First-principles data

compound, symmetry, system, functional, remark, result, measured
rhombohedral Al4C3, R-3m, -1.5% biaxial strain in the (0001) plane, CHGNet 0.3.0 (machine-learned potential), -, strain-induced change in total energy 5.103 meV per atom; direction-averaged in-plane stress σ_ip (positive for tension) -4.331 GPa, -
InN, -, -, DFT (PBE), -, cell parameter a 3.583 Å; unit-cell parameter c 5.793 Å; mass density 6.643 g/cm3; average distance from each atom to its closest neighbor 2.185 Å, "a = 3.545, c = 5.703 Å (wurtzite, 298 K), density 6.88 g/cm³ (hexagonal, 298 K)"
ordered Ga₀.₅Al₀.₅, #166, +1.5% biaxial strain in the (10-10) plane, DFT (PBEsol), -, volume 17 Å³ per atom, -
SrZrO3, Pnma, +1.5% biaxial strain in the (001) plane, DFT (PBEsol), -, volume 14 Å³ per atom, unstrained SrZrO3 (Pnma): volume 13.79 Å³/atom (diffraction)
Mg2Cd2Se3Te, Cm, +2.4% biaxial strain in the (001) plane, PBE+D3(BJ), -, strain-induced change in total energy 4.912 meV per atom; direction-averaged in-plane stress σ_ip (positive for tension) 1.147 GPa, -
Cd₆S₂SeTe₃, #8, +2% biaxial strain in the (001) plane, Stillinger-Weber (force field), -, volume 30 Å³ per atom, -
Ba₃VIr₂O₉, #194, -, PBE+U, -, E_f -2.3 eV atom⁻¹, -
ordered Zr₀.₅Ti₀.₅Cl₄, #3, -, DFT (LDA), doubtful, hole effective mass (harmonic mean over directions) 1.362 mₑ, -
Ba₆In₅N, #167, "-3.6% biaxial strain in the (11-20) plane, other dimensions held", DFT (PBE), -, strain-induced change in total energy 20.32 meV per atom; direction-averaged in-plane stress σ_ip (positive for tension) -2.538 GPa, -
HfZrSe2Te2, -, sheet, DFT (PBE), -, cell parameter a 3.874 Å; unit-cell parameter b 6.707 Å; average distance from each atom to its closest neighbor 2.753 Å; out-of-plane distance between the outermost atoms 3.368 Å; shortest Se–neighbor distance in the first coordination shell 2.662 Å; first-shell Se bond distance (max.) 2.696 Å, -
CaCdGeP₂, #186, -2% uniaxial strain along [11-20], DFT (r2SCAN), -, strain-induced change in total energy 2.591 meV per atom; σ_uniaxial (tensile > 0) -1.789 GPa, -
ordered In₀.₆₂₅Al₀.₂₅Ga₀.₁₂₅S, #5, -, DFT (PBEsol), -, theoretical E_g 0.0 eV, -
Sr₂TiRuO₆, #123, -, DFT (LDA), -, mass density 6.068 g/cm3; average distance from each atom to its closest neighbor 2.077 Å; cell parameter a 5.491 Å; unit-cell parameter c 3.814 Å; average of the 6 shortest interatomic distances from the Ru site 1.940 Å, -
ZnSc2SiO6, I4/m, at 8 GPa, HSE06+D3(BJ), -, theoretical E_g (direct) 4.057 eV, -
CoNi₄Si₁₀, #139, -3% uniaxial strain along [100], DFT (LDA), -, "near-Fermi-level density of states (DOS, window half-width ≈ 0.4 eV) 0.238 states/eV per atom", -
MnP-type PtSi, -, +2% biaxial strain in the (001) plane, SevenNet-0 (machine-learned potential), -, strain-induced change in total energy 3.509 meV per atom; direction-averaged in-plane stress σ_ip (positive for tension) 1.538 GPa, -